DFT results

1. Br1 H5 Rb2 Sn2 [#123], at 3 GPa: GGA-PBE a-axis lattice constant 4.428 angstrom, lattice parameter c 10.11 angstrom, calculated density 4.135 g/cm^3, mean NN distance 2.406 angstrom, minimum first-shell coordination distance d_min of Sn 2.023 angstrom, largest Sn–ligand distance in the first coordination shell 2.214 angstrom
2. S4 Sn1 W1 [#187], (0001)-plane biaxial strain: +1.2%: PBE+D3(BJ) a-axis lattice constant 3.402 angstrom, lattice parameter c 11.92 angstrom, calculated density 5.987 g/cm^3, mean NN distance 2.513 angstrom, minimum first-shell coordination distance d_min of S 2.468 angstrom, largest S–ligand distance in the first coordination shell 2.557 angstrom
3. In3Sb [Pmm2], -2.4% biaxial strain in the (100) plane: DFT-LDA a-axis lattice constant 3.162 angstrom, b-axis lattice constant 5.229 angstrom, lattice parameter c 5.933 angstrom, calculated density 7.891 g/cm^3, mean NN distance 3.140 angstrom, minimum first-shell coordination distance d_min of In 3.139 angstrom
4. Fe1 H1 Se2 [#58]: GGA-PBEsol a-axis lattice constant 5.201 angstrom, b-axis lattice constant 5.796 angstrom, lattice parameter c 3.614 angstrom, calculated density 6.548 g/cm^3, mean NN distance 1.870 angstrom, minimum first-shell coordination distance d_min of Se 1.705 angstrom
5. BaScVO4 [Cmcm]: PBE+U a-axis lattice constant 5.453 angstrom, b-axis lattice constant 12.54 angstrom, lattice parameter c 5.679 angstrom
6. B2 ruthenium monoaluminide, (111)-plane biaxial strain: +2%: GGA-PBEsol a-axis lattice constant 3.004 angstrom, calculated density 7.847 g/cm^3, mean NN distance 2.547 angstrom, minimum first-shell coordination distance d_min of Ru 2.547 angstrom, largest Ru–ligand distance in the first coordination shell 2.620 angstrom, lattice strain Δd/d0 of the (111) planes -1.153 %; vs measured: unstrained RuAl (Pm-3m): a = 2.992 Å (diffraction); unstrained RuAl (B2, Pm-3m): density = 7.95 g/cm³
7. cubic copper diselenide: DFT-LDA a-axis lattice constant 5.987 angstrom, calculated density 6.855 g/cm^3, mean NN distance 2.403 angstrom; vs measured: a = 6.123 Å (pyrite, synthesized under high pressure)
8. MoSSe, sheet: r²SCAN a-axis lattice constant 6.498 angstrom, b-axis lattice constant 11.25 angstrom, mean NN distance 2.445 angstrom, thickness between the outermost atoms 3.380 angstrom
9. rock-salt germanium(II) selenide [#225]: GGA-PBEsol a-axis lattice constant 5.558 angstrom, calculated density 5.865 g/cm^3, mean NN distance 2.779 angstrom, minimum first-shell coordination distance d_min of Se 2.779 angstrom, largest Se–ligand distance in the first coordination shell 2.779 angstrom; vs measured: a = 5.73 Å (high-temperature cubic B1); GeSe (Pnma): density = 5.6 g/cm³
10. HfZr5N6 [P-6m2], +2.4% biaxial strain in the (11-20) plane: GGA-PBE a-axis lattice constant 3.234 angstrom, lattice parameter c 16.87 angstrom, calculated density 7.958 g/cm^3, mean NN distance 2.301 angstrom, minimum first-shell coordination distance d_min of N 2.284 angstrom, largest N–ligand distance in the first coordination shell 2.373 angstrom
11. Fe2O3 (diiron trioxide) [#167], -3% strain applied along the [0001] axis: GGA-PBE a-axis lattice constant 4.838 angstrom, lattice parameter c 12.92 angstrom, calculated density 6.075 g/cm^3, mean NN distance 1.895 angstrom, minimum first-shell coordination distance d_min of Fe 1.895 angstrom, largest Fe–ligand distance in the first coordination shell 1.961 angstrom; vs measured: unstrained Fe2O3 (hematite, R-3c): a = 5.04, c = 13.76 Å, density = 5200 kg/m³ (293 K)
12. CaBaHfZrO6 [Pm]: r²SCAN a-axis lattice constant 5.844 angstrom, b-axis lattice constant 4.126 angstrom, lattice parameter c 5.850 angstrom, calculated density 6.396 g/cm^3, mean NN distance 2.151 angstrom, interaxial angle β in the conventional cell 91.45 deg
13. Al1 B2 N2 Sb1 [#8]: GGA-PBEsol a-axis lattice constant 8.621 angstrom, b-axis lattice constant 2.619 angstrom, lattice parameter c 8.278 angstrom, calculated density 3.715 g/cm^3, mean NN distance 1.677 angstrom, interaxial angle β in the conventional cell 108.4 deg
14. C2 Fe1 Ta2 [#127]: GGA-PBE a-axis lattice constant 5.975 angstrom, lattice parameter c 3.048 angstrom
15. O4 Ti1 V1 [#26]: GGA-PBEsol a-axis lattice constant 3.769 angstrom, b-axis lattice constant 8.690 angstrom, lattice parameter c 5.831 angstrom, calculated density 2.831 g/cm^3, mean NN distance 1.813 angstrom, minimum pair distance r_min around V sites 1.743 angstrom
16. Cu3SbSe4 [R3m], at 4.5 GPa: GGA-PBE a-axis lattice constant 3.878 angstrom, lattice parameter c 40.39 angstrom, calculated density 5.949 g/cm^3, mean NN distance 2.383 angstrom, minimum first-shell coordination distance d_min of Se 2.308 angstrom, largest Se–ligand distance in the first coordination shell 2.382 angstrom; vs measured: Cu3SbSe4 (I-42m) at ambient pressure: density = 6 g/cm³ (298 K, pycnometric)
17. Mn1 Zn3 [#123]: GGA-PBEsol a-axis lattice constant 3.806 angstrom, lattice parameter c 3.610 angstrom, calculated density 7.973 g/cm^3, mean NN distance 2.623 angstrom
18. Sc4InN5 [C2/m]: GGA-PBE a-axis lattice constant 10.66 angstrom, b-axis lattice constant 3.230 angstrom, lattice parameter c 7.884 angstrom, calculated density 5.115 g/cm^3, mean NN distance 2.233 angstrom, interaxial angle β in the conventional cell 119.3 deg
19. As1 Ga2 N1 [#156], (0001)-plane biaxial strain: -1.2%: GGA-PBEsol a-axis lattice constant 3.528 angstrom, lattice parameter c 6.060 angstrom, calculated density 5.804 g/cm^3, mean NN distance 2.083 angstrom, minimum first-shell coordination distance d_min of N 1.948 angstrom, largest N–ligand distance in the first coordination shell 2.100 angstrom
20. Au4 Bi1 In1 [#146], (0001)-plane biaxial strain: -1.5%: GGA-PBEsol a-axis lattice constant 5.478 angstrom, lattice parameter c 13.92 angstrom, calculated density 15.31 g/cm^3, mean NN distance 2.862 angstrom, minimum first-shell coordination distance d_min of Au 2.811 angstrom, largest Au–ligand distance in the first coordination shell 3.598 angstrom
21. Si8 Ti7 Zr1 [#47], +2% strain applied along the [100] axis: GGA-PBEsol a-axis lattice constant 4.242 angstrom, b-axis lattice constant 7.275 angstrom, lattice parameter c 7.602 angstrom, calculated density 4.608 g/cm^3, mean NN distance 2.602 angstrom, minimum first-shell coordination distance d_min of Si 2.566 angstrom
22. η-Cu2In [#194], at 10 GPa: r²SCAN a-axis lattice constant 4.312 angstrom, lattice parameter c 5.168 angstrom, calculated density 9.654 g/cm^3, mean NN distance 2.521 angstrom, mean first-shell distance ⟨R⟩ for the Cu site 2.732 angstrom; vs measured: Cu2In (NiAs type, P63/mmc) at ambient pressure: a = 4.29 Å (room-temperature phase)
23. Co5 Ir1 Ta2 [#38], (010)-plane biaxial strain: -3.6%: GGA-PBEsol a-axis lattice constant 4.014 angstrom, b-axis lattice constant 5.419 angstrom, lattice parameter c 8.627 angstrom, calculated density 15.02 g/cm^3, mean NN distance 2.455 angstrom, minimum first-shell coordination distance d_min of Ta 2.460 angstrom
24. CoNiO2 [P2/m], -2.4% biaxial strain in the (001) plane: DFT-LDA a-axis lattice constant 2.928 angstrom, b-axis lattice constant 2.699 angstrom, lattice parameter c 4.191 angstrom, calculated density 7.502 g/cm^3, mean NN distance 1.991 angstrom, minimum first-shell coordination distance d_min of Co 1.991 angstrom
25. C1 Eu1 Na2 P2 [#14]: PBE+U a-axis lattice constant 6.762 angstrom, b-axis lattice constant 10.26 angstrom, lattice parameter c 8.663 angstrom, interaxial angle β in the conventional cell 107.1 deg
26. Zr7C3N4 [C2/m], -0.8% biaxial strain in the (001) plane: GGA-PBE a-axis lattice constant 14.22 angstrom, b-axis lattice constant 3.260 angstrom, lattice parameter c 8.069 angstrom, calculated density 6.987 g/cm^3, mean NN distance 2.300 angstrom, minimum first-shell coordination distance d_min of N 2.303 angstrom
27. In1 N3 Sc2 [#71], -2.4% strain applied along the [100] axis: GGA-PBE a-axis lattice constant 3.172 angstrom, b-axis lattice constant 4.621 angstrom, lattice parameter c 9.697 angstrom, calculated density 5.766 g/cm^3, mean NN distance 2.230 angstrom, minimum first-shell coordination distance d_min of In 2.311 angstrom
28. Ni3 Pd1 [#65], +1% strain applied along the [001] axis: GGA-PBE a-axis lattice constant 5.150 angstrom, b-axis lattice constant 7.157 angstrom, lattice parameter c 2.646 angstrom, calculated density 9.619 g/cm^3, mean NN distance 2.571 angstrom, minimum first-shell coordination distance d_min of Ni 2.571 angstrom
29. Ge2 Hf1 Si2 Ti1 [#5], (001)-plane biaxial strain: -1.2%: GGA-PBEsol a-axis lattice constant 4.934 angstrom, b-axis lattice constant 8.423 angstrom, lattice parameter c 5.055 angstrom, calculated density 7.739 g/cm^3, mean NN distance 2.615 angstrom, minimum first-shell coordination distance d_min of Si 2.604 angstrom
30. C1 Si1 Ti4 [#74]: GGA-PBEsol a-axis lattice constant 5.997 angstrom, b-axis lattice constant 6.315 angstrom, lattice parameter c 9.632 angstrom, calculated density 4.217 g/cm^3, mean NN distance 2.179 angstrom
31. MgGa2O4 (magnesium gallium oxide) [#160]: GGA-PBEsol a-axis lattice constant 5.891 angstrom, lattice parameter c 14.38 angstrom, calculated density 5.249 g/cm^3, mean NN distance 1.934 angstrom, minimum pair distance r_min around Ga sites 1.889 angstrom; vs measured: MgGa2O4 (spinel, Fd-3m): density = 5.317 g/cm³ (single crystal, X-ray density)
32. Cd1 S2 Sn1 [#123]: GGA-PBEsol a-axis lattice constant 3.941 angstrom, lattice parameter c 5.558 angstrom, calculated density 5.680 g/cm^3, mean NN distance 2.779 angstrom